First-principles data

* HfSnGe2O8 (Cm): DFT (PBE) Hill-averaged shear modulus G<sub>H</sub> 60.58 GPa, Young's modulus (Voigt–Reuss–Hill average) 161.6 GPa, Poisson's ratio ν<sub>H</sub> in the Hill approximation 0.334, isotropic aggregate V<sub>P</sub> 6.211 km s⁻¹, transverse acoustic velocity v<sub>T</sub> in polycrystalline form 3.102 km s⁻¹, elastic Debye temperature θ<sub>D</sub> 446.0 K
* TiNb2MoN4 (P-6m2): PET-MAD-S 1.6 (machine-learned potential) Hill-averaged shear modulus G<sub>H</sub> 200.4 GPa, Young's modulus (Voigt–Reuss–Hill average) 479.4 GPa, elastic constant C<sub>11</sub> 489.5 GPa, elastic constant C<sub>12</sub> 138.2 GPa, elastic constant C<sub>13</sub> 121.9 GPa, elastic constant C<sub>33</sub> 634.6 GPa
* zinc-blende HgTe: r2SCAN+D3(BJ)-ATM (remark: doubtful) Hill-averaged shear modulus G<sub>H</sub> 12.37 GPa, Young's modulus (Voigt–Reuss–Hill average) 33.81 GPa, elastic constant C<sub>11</sub> 51.01 GPa, elastic constant C<sub>12</sub> 37.76 GPa, elastic constant C<sub>44</sub> 18.78 GPa, Poisson's ratio ν<sub>H</sub> in the Hill approximation 0.366; vs expt.: shear modulus = 14.7 GPa, Young's modulus = 39.4 GPa (290 K, Hill average from single-crystal stiffnesses), C11 = 54.1 GPa (300 K), C12 = 38.1 GPa (zincblende, 290 K), C44 = 20.4 GPa (single crystal, 290 K), Poisson's ratio = 0.35 (290 K, Hill average from single-crystal stiffnesses)
* WGeSi (Cm): MACE-MPA-0 (machine-learned potential) Hill-averaged shear modulus G<sub>H</sub> 159.6 GPa, Young's modulus (Voigt–Reuss–Hill average) 388.6 GPa, Poisson's ratio ν<sub>H</sub> in the Hill approximation 0.218, isotropic aggregate V<sub>P</sub> 6.358 km s⁻¹, transverse acoustic velocity v<sub>T</sub> in polycrystalline form 3.820 km s⁻¹, elastic Debye temperature θ<sub>D</sub> 517.1 K
* As<sub>3</sub>N<sub>5</sub> (Imm2): SevenNet-0 (machine-learned potential) Hill-averaged shear modulus G<sub>H</sub> 54.27 GPa, Young's modulus (Voigt–Reuss–Hill average) 129.1 GPa, maximum phonon frequency at Γ (simulation cell) 882.8 cm⁻¹, Poisson's ratio ν<sub>H</sub> in the Hill approximation 0.190, isotropic aggregate V<sub>P</sub> 5.275 km s⁻¹, transverse acoustic velocity v<sub>T</sub> in polycrystalline form 3.265 km s⁻¹
* Zn4SSeTe2 (P3m1): SevenNet-l3i5 (machine-learned potential) Hill-averaged shear modulus G<sub>H</sub> 18.32 GPa, Young's modulus (Voigt–Reuss–Hill average) 48.94 GPa, elastic constant C<sub>11</sub> 72.09 GPa, elastic constant C<sub>12</sub> 41.08 GPa, elastic constant C<sub>13</sub> 31.86 GPa, elastic constant C<sub>33</sub> 93.64 GPa
* Ga<sub>2</sub>AlAsSb<sub>2</sub> (Cmc2<sub>1</sub>): PET-OMat-S+D3(BJ) (machine-learned potential) Hill-averaged shear modulus G<sub>H</sub> 30.75 GPa, Young's modulus (Voigt–Reuss–Hill average) 77.72 GPa, Poisson's ratio ν<sub>H</sub> in the Hill approximation 0.264, Vickers hardness predicted by an empirical model 4.643 GPa
* SnGe<sub>3</sub>Si<sub>2</sub>N<sub>8</sub> (Pm): PET-MAD-S 1.6 (machine-learned potential) Hill-averaged shear modulus G<sub>H</sub> 80.88 GPa, Young's modulus (Voigt–Reuss–Hill average) 211.4 GPa, Poisson's ratio ν<sub>H</sub> in the Hill approximation 0.307, Vickers hardness predicted by an empirical model 12.21 GPa, isotropic aggregate V<sub>P</sub> 7.715 km s⁻¹, transverse acoustic velocity v<sub>T</sub> in polycrystalline form 4.070 km s⁻¹
* Ta<sub>2</sub>NbSi<sub>6</sub> (C222): PET-OMAD-S (machine-learned potential) Hill-averaged shear modulus G<sub>H</sub> 124.3 GPa, Young's modulus (Voigt–Reuss–Hill average) 300.9 GPa
* Ti<sub>2</sub>NbCo<sub>4</sub>Al<sub>5</sub> (Pm): SevenNet-0 (machine-learned potential) Hill-averaged shear modulus G<sub>H</sub> 41.95 GPa, Young's modulus (Voigt–Reuss–Hill average) 114.7 GPa, maximum phonon frequency at Γ (simulation cell) 366.6 cm⁻¹, mixing enthalpy with respect to Pm Ti<sub>3</sub>Co<sub>4</sub>Al<sub>5</sub> and Pm Nb<sub>3</sub>Co<sub>4</sub>Al<sub>5</sub> 4.717 meV/atom
* Mg<sub>6</sub>CoNi<sub>2</sub> (P2): MACE-MPA-0 (machine-learned potential) Hill-averaged shear modulus G<sub>H</sub> 25.16 GPa, Young's modulus (Voigt–Reuss–Hill average) 66.40 GPa, maximum phonon frequency at Γ (simulation cell) 270.1 cm⁻¹, mixing enthalpy with respect to P6222 Mg<sub>2</sub>Ni and P6222 Mg<sub>2</sub>Co 9.800 meV/atom
* Ti4AlSi4Ge3 (C2): PET-OMat-S (machine-learned potential) Hill-averaged shear modulus G<sub>H</sub> 84.29 GPa, Young's modulus (Voigt–Reuss–Hill average) 204.9 GPa, maximum phonon frequency at Γ (simulation cell) 383.8 cm⁻¹, mixing enthalpy with respect to Fdd2 TiSiGe and Fdd2 TiAlSi -10.39 meV/atom, Poisson's ratio ν<sub>H</sub> in the Hill approximation 0.215, isotropic aggregate V<sub>P</sub> 6.813 km s⁻¹
* Cd<sub>3</sub>Zn<sub>2</sub>S<sub>3</sub>Se<sub>2</sub> (R3m): PET-OMAD-S (machine-learned potential) Hill-averaged shear modulus G<sub>H</sub> 20.58 GPa, Young's modulus (Voigt–Reuss–Hill average) 55.45 GPa, elastic constant C<sub>11</sub> 92.80 GPa, elastic constant C<sub>12</sub> 45.52 GPa, elastic constant C<sub>13</sub> 41.05 GPa, elastic constant C<sub>33</sub> 105.3 GPa
* LuCuAuIn (F-43m): PET-OMat-S (machine-learned potential) Hill-averaged shear modulus G<sub>H</sub> 25.83 GPa, Young's modulus (Voigt–Reuss–Hill average) 70.81 GPa, maximum phonon frequency at Γ (simulation cell) 120.4 cm⁻¹, mixing enthalpy with respect to Fm-3m LuAu<sub>2</sub>In and Fm-3m LuCu<sub>2</sub>In 20.10 meV/atom, Poisson's ratio ν<sub>H</sub> in the Hill approximation 0.371, isotropic aggregate V<sub>P</sub> 3.245 km s⁻¹
* CdAlInO<sub>4</sub> (Imma): MACE-MPA-0 (machine-learned potential) Hill-averaged shear modulus G<sub>H</sub> 56.22 GPa, Young's modulus (Voigt–Reuss–Hill average) 148.9 GPa, maximum phonon frequency at Γ (simulation cell) 628.0 cm⁻¹, mixing enthalpy with respect to Fd-3m CdIn<sub>2</sub>O<sub>4</sub> and Fd-3m CdAl<sub>2</sub>O<sub>4</sub> 32.95 meV/atom, Poisson's ratio ν<sub>H</sub> in the Hill approximation 0.325, isotropic aggregate V<sub>P</sub> 5.996 km s⁻¹
* Pd<sub>6</sub>SiGe<sub>2</sub> (P3): MACE-MPA-0 (machine-learned potential) Hill-averaged shear modulus G<sub>H</sub> 41.82 GPa, Young's modulus (Voigt–Reuss–Hill average) 114.6 GPa, maximum phonon frequency at Γ (simulation cell) 300.9 cm⁻¹, mixing enthalpy with respect to P31m Pd<sub>2</sub>Si and P31m Pd<sub>2</sub>Ge 5.317 meV/atom, Poisson's ratio ν<sub>H</sub> in the Hill approximation 0.370, isotropic aggregate V<sub>P</sub> 4.539 km s⁻¹
* PtPdNi<sub>2</sub>Si<sub>3</sub>Ge (Pm): PET-OMat-S (machine-learned potential) Hill-averaged shear modulus G<sub>H</sub> 62.90 GPa, Young's modulus (Voigt–Reuss–Hill average) 165.8 GPa, maximum phonon frequency at Γ (simulation cell) 387.2 cm⁻¹, mixing enthalpy with respect to Pm PtPdNi<sub>2</sub>Si<sub>4</sub> and Pm PtPdNi<sub>2</sub>Ge<sub>4</sub> 0.197 meV/atom
* AlN (F-43m): DFT (PBEsol) Hill-averaged shear modulus G<sub>H</sub> 117.4 GPa, Young's modulus (Voigt–Reuss–Hill average) 295.1 GPa, elastic constant C<sub>11</sub> 286.8 GPa, elastic constant C<sub>12</sub> 159.8 GPa, elastic constant C<sub>44</sub> 177.0 GPa, Poisson's ratio ν<sub>H</sub> in the Hill approximation 0.257; vs expt.: AlN (P63mc): shear modulus = 130 GPa, Young's modulus = 308 GPa (298 K), Poisson's ratio = 0.24 (ceramic)
* rock-salt ZrN (Fm-3m): PET-OMat-S (machine-learned potential) Hill-averaged shear modulus G<sub>H</sub> 129.2 GPa, Young's modulus (Voigt–Reuss–Hill average) 328.5 GPa, elastic constant C<sub>11</sub> 485.5 GPa, elastic constant C<sub>12</sub> 115.6 GPa, elastic constant C<sub>44</sub> 101.3 GPa, Poisson's ratio ν<sub>H</sub> in the Hill approximation 0.271; vs expt.: shear modulus = 157 GPa (cubic rocksalt), Young's modulus = 510 GPa (fcc), C11 = 471 GPa (rock salt), C12 = 88 GPa (295 K, neutron scattering), C44 = 138 GPa (295 K, neutron scattering), Poisson's ratio = 0.25
* Ga<sub>10</sub>AlInP<sub>10</sub>As<sub>2</sub> (P1): SevenNet-l3i5+D3(BJ) (machine-learned potential) Hill-averaged shear modulus G<sub>H</sub> 25.80 GPa, Young's modulus (Voigt–Reuss–Hill average) 68.82 GPa, maximum phonon frequency at Γ (simulation cell) 434.4 cm⁻¹, mixing enthalpy with respect to Cm Ga<sub>5</sub>AlP<sub>5</sub>As and Cm Ga<sub>5</sub>InP<sub>5</sub>As -1.851 meV/atom
* Zn<sub>2</sub>HfO<sub>4</sub> (Fd-3m): DFT (PBEsol) Hill-averaged shear modulus G<sub>H</sub> 47.44 GPa, Young's modulus (Voigt–Reuss–Hill average) 130.4 GPa, elastic constant C<sub>11</sub> 208.4 GPa, elastic constant C<sub>12</sub> 154.6 GPa, elastic constant C<sub>44</sub> 69.35 GPa, maximum phonon frequency at Γ (simulation cell) 759.7 cm⁻¹
* AlAg (P4/mmm): MACE-MPA-0 (machine-learned potential) Hill-averaged shear modulus G<sub>H</sub> 13.85 GPa, Young's modulus (Voigt–Reuss–Hill average) 39.19 GPa, alloy formation energy referenced to the Fm-3m phases of silver and aluminum -16.88 meV/atom, Poisson's ratio ν<sub>H</sub> in the Hill approximation 0.415, isotropic aggregate V<sub>P</sub> 3.775 km s⁻¹, transverse acoustic velocity v<sub>T</sub> in polycrystalline form 1.440 km s⁻¹
* ZrVTeS<sub>7</sub> (P1): SevenNet-l3i5 (machine-learned potential) Hill-averaged shear modulus G<sub>H</sub> 23.93 GPa, Young's modulus (Voigt–Reuss–Hill average) 59.17 GPa, maximum phonon frequency at Γ (simulation cell) 325.6 cm⁻¹, mixing enthalpy with respect to P422 ZrVTe<sub>8</sub> and P422 ZrVS<sub>8</sub> -16.47 meV/atom
* zinc-blende ZnS: AM05 Hill-averaged shear modulus G<sub>H</sub> 34.90 GPa, Young's modulus (Voigt–Reuss–Hill average) 90.71 GPa, elastic constant C<sub>11</sub> 103.7 GPa, elastic constant C<sub>12</sub> 61.22 GPa, elastic constant C<sub>44</sub> 48.69 GPa, Poisson's ratio ν<sub>H</sub> in the Hill approximation 0.299; vs expt.: shear modulus = 33 GPa (cubic, polycrystal, 293 K, isotropic average from single-crystal data), Young's modulus = 75 GPa (zincblende), C11 = 107.9 GPa (cubic, single crystal, 298 K), C12 = 65 GPa (sphalerite, single crystal, 298 K), C44 = 46.2 GPa (cubic ZnS structure), Poisson's ratio = 0.29 (sphalerite, CVD material)